Computed values

Crystal & Space group & System & Theory & Total magnetic moment per atom [μ_B/atom] & experiment \\
\hline
SrFe2ZrO6 & R32 & - & PW91 & 0.59 & - \\
L10 iron platinum & - & - & GGA-PBE & 1.60 & net moment 1.7 μB/atom \\
K2FeV2O7 & P-421m & - & PBE+U & 0.33 & - \\
NdVO3 & Pm-3m & at 3 GPa & r2SCAN+rVV10 & 1.00 & - \\
MnFePd6 & P4/mmm & on the lattice of MnFeNi6 & GGA-PBE & 1.00 & - \\
Ni4N & Pm-3m & -0.5% biaxial strain in the (110) plane & r²SCAN & 0.38 & - \\
VGeO4 & Cmmm & - & GGA-PBEsol & 0.16 & - \\
PbMnCl6 & Pmma & - & r²SCAN & 0.49 & - \\